DFT results

* Cu2ZnSiS4 [Pmn21]: DFT (r2SCAN) static dielectric constant 8.8
* Li₄InSbO₆ [C2, monoclinic]: DFT (r2SCAN) electronic permittivity by r2SCAN 3.40
* AlGeSe₃ [P3̄1m, trigonal]: DD-RSH-CAM with spin-orbit coupling computed excess of the least direct gap over the band gap by DD-RSH-CAM 0.35 eV
* Cu₃Mg₂SbO₆ [R3̄c, rhombohedral]: hybrid DFT (HSE06) formation energy -1.61 eV/atom
* MnFe₆Ga₆ intermetallic [Immm, orthorhombic]: DFT (PBEsol) shear modulus 78 GPa, Young's modulus 199 GPa
* La₃As₂O [Pnma, orthorhombic]: Meep, on r²SCAN+rVV10 wire-grid extinction ratio at 193 nm 24.3 dB, wire-grid transmittance at 193 nm 29 %
* calcium tin oxide (Ca₂Sn₃O₈) [C2/m, monoclinic]: DFT (r2SCAN) Debye mean of the sound speeds 3.47 km/s, highest sound speed in any direction 6.77 km/s, lowest sound speed in any direction 2.42 km/s, acoustic impedance of a polycrystal 31.5 MRayl, least lattice thermal conductivity at 300 K by Cahill's model 1.02 W/(m K)
* La₂Zn₃Al₆ intermetallic [P6̄2m, hexagonal]: linear response in r²SCAN electron-phonon coupling λ 0.28
* Mg2Al2Se3S2 [P-3m1]: an optimally tuned hybrid with spin-orbit coupling computed band gap 2.90 eV
* Sc2Cu3Si [P63/mmc]: DFT (r2SCAN) resistivity at 300 K of a square wire 8 nm wide in r2SCAN, with any correction for spin-orbit coupling 45.9 μΩ cm, Drude lifetime of the electrons at 300 K in r2SCAN, with any correction for spin-orbit coupling 15.4 fs, phonon-limited resistivity at 77 K by Ziman's formula 4.38 μΩ cm, plasma energy in r2SCAN, with any correction for spin-orbit coupling 2.99 eV, rise of the phonon-limited resistivity with temperature at 300 K in r2SCAN, with any correction for spin-orbit coupling 0.376 % per K, ratio of the highest to the lowest resistivity by direction in r2SCAN, with any correction for spin-orbit coupling 1.25
* tantalum boride (Ta₃B₂) [P4/mbm, tetragonal]: DFT (r2SCAN) formation energy -0.74 eV/atom
* Fe2P-type Pd₂Ge, (303̄2) surface: r²SCAN+rVV10 surface energy 1.65 J/m2
* Sn₂GeSi [I4̄2d, tetragonal], (110) surface: DFT (r2SCAN) surface energy 0.95 J/m2
* perovskite GdScO₃, temperature: 300: hybrid DFT (HSE06) share of the heat-carrying phonons' scattering that is by four-phonon collisions at 300 K by the Boltzmann equation in HSE06 16.9 %, free path beyond which half of the heat is carried at 300 K by the Boltzmann equation in HSE06 46.3 nm
* C₂N₂ [Pbca, orthorhombic]: r²SCAN+rVV10 volume 15.9 Å³/atom
* Sr₃Ge₂P₄ [P2₁/c, monoclinic]: r²SCAN+rVV10 lowest optical vibration at Γ 48 cm⁻¹, highest vibration at Γ, with the longitudinal shift 377 cm⁻¹, largest principal static permittivity 16.1
* barium palladium antimonide (Ba₃Pd₄Sb₄) [C2/m, monoclinic]: DFT (r2SCAN) density 7.26 g/cm³, energy above competing phases -5 meV/atom, cohesive energy 3.92 eV/atom, states at Fermi level 0.45 per eV per atom
* CoRu7 [P-6m2]: r²SCAN, for the best-conducting or the mean polarisation energy of the lowest plasmon for the best-conducting or the mean polarisation 10.29 eV
* lanthanum gallium selenide (LaGaSe₂) [R3̄m, rhombohedral], temperature: 600, bands: hse06, carriers: holes, doping: 19: r²SCAN's bands fitted to HSE06's (with spin-orbit coupling) band gap of the bands used, in HSE06 with spin-orbit coupling 1.53 eV
* magnesium mercury selenide (MgHgSe₂) [I4̄2d, tetragonal], temperature: 300: r²SCAN+rVV10 lattice thermal conductivity along c at 300 K by the Boltzmann equation in r2SCAN 0.72 W/(m K)
* Ti2Co12P7 [P-6], (11-21) surface: DFT (r2SCAN) surface energy 2.12 J/m2
* P2Te2O9 [Cc]: G0W0 with the Bethe-Salpeter equation (from r²SCAN) computed optical gap by G0W0 and the Bethe-Salpeter equation 5.18 eV, energy of the lowest direct exciton by G0W0 and the Bethe-Salpeter equation 5.18 eV, computed binding energy of the exciton that the optical gap counts 0.85 eV; vs experiment: band gap 4.3 eV
* strontium niobium oxide (Sr₃NbO₆) [P2₁/c, monoclinic]: r²SCANh formation energy -2.89 eV/atom
* zirconium tantalum boride (ZrTaB₄) [P6/mmm, hexagonal]: DFT (r2SCAN) width of the hyperbolic range of photon energy 0.00 eV, chroma C* 11, lightness L* 79, redness a* 1, yellowness b* 11, least plasma energy over polarisations 6.99 eV